According to HSE06, wolframite-type nickel molybdate (remark: not the ground state) has a theoretical widest band gap in the vicinity of the Fermi level of 3.101 eV, a theoretical gap between the highest occupied and lowest unoccupied levels of 3.101 eV and a maximum local spin moment of 1.746 μ_B. Measurements on NiMoO4 (P2/c) find a band gap of 1.7 eV (polycrystal, 295 K, optical reflectance edge). Measurements on NiMoO4 (C2/m) find an ordered moment of 1.45 μB (for Ni, 1.5 K, neutron powder diffraction). At the r²SCAN level, a neutral Te vacancy defect (site 1 of 4) in magnesium beryllium cadmium telluride MgBeCd2Te4 [Cm] (cell size N_atoms = 48) shows a theoretical widest band gap in the vicinity of the Fermi level of 1.911 eV and a theoretical gap between the highest occupied and lowest unoccupied levels of 1.911 eV. According to HSE06, Rb incorporated on the Sr sublattice in Ba2SrTeO6 [R-3] (1 of 4 replaced) has a theoretical widest band gap in the vicinity of the Fermi level of 4.668 eV, a total magnetization of the cell of 1 μ_B and a maximum local spin moment of 0.079 μ_B. According to AM05+U, As substituting for V in α-V2O5 [Pmmn] (12.5% As) has a theoretical widest band gap in the vicinity of the Fermi level of 1.728 eV and a theoretical gap between the highest occupied and lowest unoccupied levels of 1.728 eV. Experiment gives undoped V2O5 (Pmmn) a band gap of 2.23 eV. According to OFR2, the cesium rubidium platinum carbide CsRbPtC2 [P3m1] has a theoretical widest band gap in the vicinity of the Fermi level of 1.193 eV and a theoretical gap between the highest occupied and lowest unoccupied levels of 1.193 eV. According to LDA, As incorporated on the N sublattice (site 3 of 4) in InAl2N2P [Cm] (1 of 12 replaced) has a theoretical widest band gap in the vicinity of the Fermi level of 0.216 eV and a theoretical gap between the highest occupied and lowest unoccupied levels of 0.216 eV. At the CAM-B3LYP level, Sc4InAlN6 [Pmm2] shows a theoretical widest band gap in the vicinity of the Fermi level of 4.512 eV and a theoretical gap between the highest occupied and lowest unoccupied levels of 4.512 eV. According to PBEsol+U, Au incorporated on the Sn sublattice in Sr2PbO4-type cadmium orthostannate (1 of 4 replaced) has a theoretical widest band gap in the vicinity of the Fermi level of 0.447 eV and a theoretical gap between the highest occupied and lowest unoccupied levels of 0.000 eV.